DFT results

Within rVV10, V2Pt2Se7Te (P3m1) (no spin) is found to have a calculated bandgap energy of 0.0 eV. Within hybrid DFT (HSE06), cubic In7 Te1 (No. 225) (-1.5% uniaxial strain along [110]) (remark: doubtful: the k-mesh, or the interpolation on it, may be too coarse) is found to have an average volume per atom of 28 Å³/atom. Within DFT (r2SCAN), alpha-TeVO₄ (+0.5% biaxial strain in the (100) plane) is found to have a total magnetic moment per atom of 0.2 μ_B/atom. hexagonal Cu3 Ge1 (No. 194) was studied in WC, where its N(E) within ~0.2 eV of EF equals 0.266 states/eV per atom. thortveitite-type In₂Ge₂O₇ was studied in DFT (PBEsol), where its average volume per atom equals 13 Å³/atom. As measured, In2Ge2O7 (C2/m) has a volume of 12.54 Å³/atom (diffraction). tetragonal Cs1 O4 P1 Rb2 (No. 121) was studied in TASK (remark: doubtful), where its directionally averaged hole effective mass (harmonic mean) equals 5.057 m₀. CaSeO4 (I41/a) was studied in SCAN (remark: doubtful), where its directionally averaged hole effective mass (harmonic mean) equals 5.941 m₀. n = 3 Ruddlesden–Popper Sr₄Ti₃O₁₀ (at 12 GPa) was studied in hybrid DFT (HSE06), where its calculated bandgap energy equals 3.4 eV. As measured, Sr4Ti3O10 (I4/mmm) has a band gap of 3.39 eV (film, 49.3 nm, in the basal plane, ellipsometry and reflectivity).